Computed values

In2CuAgS4 (space group I-4) was studied in HSE03, where its theoretical E_g^dir equals 1.046 eV.
Within GW (G0W0@PBE), cubic aluminum trifluoride is found to have a theoretical E_g^dir of 13.35 eV. Measurements on AlF3 (R-3c) find a band gap of 11.0 eV (approximate value).
LuSiGeNbO8 (space group I-4m2) was studied in hybrid DFT (HSE06), where its theoretical E_g^dir equals 4.732 eV.
Within GFN1-xTB (tight binding), MoWSe4 (space group P-6m2) (ε_biax = +1% in the (0001) plane) (remark: doubtful: it relaxed to a cell whose proportions differ from the given one's by over 8%) is found to have a theoretical E_g^dir of 1.189 eV. Measurements on unstrained MoWSe4 (alloy, P63/mmc) find a smallest direct gap of 1.56 eV (optical absorption at room temperature).
Within TPSS, Ba3WS6 (space group Fm-3m) (remark: doubtful: the gap is so narrow that the bands may be crossed or inverted) is found to have a theoretical E_g^dir of 0.191 eV.
Within HSE06@PBE, SnGe3Se3Te (space group Pm) (+1.8% shear strain between [100] and [010]) is found to have a theoretical E_g^dir of 0.881 eV.
Sn2BiKO6 (space group P4/mmm) was studied in DFT (r2SCAN), where its theoretical E_g^dir equals 3.455 eV.
In3P2As (space group P3m1) was studied in PBE0, where its theoretical E_g^dir equals 1.836 eV.
Within DFT-LDA, alpha-zinc dichloride is found to have a theoretical E_g^dir of 3.839 eV.
Within hybrid DFT (HSE06), In4Te2SeS (space group P3m1) (remark: doubtful: the step to a band edge, which was taken from another method's bands, may not hold here) is found to have a theoretical E_g^dir of 0.590 eV.
TiHfLaNaO6 (space group F-43m) was studied in DFT (PBEsol), where its theoretical E_g^dir equals 2.392 eV.
GeSiN2O (space group Cm) (ε_biax = +1% in the (001) plane) was studied in HSE06@PBE, where its theoretical E_g^dir equals 5.017 eV.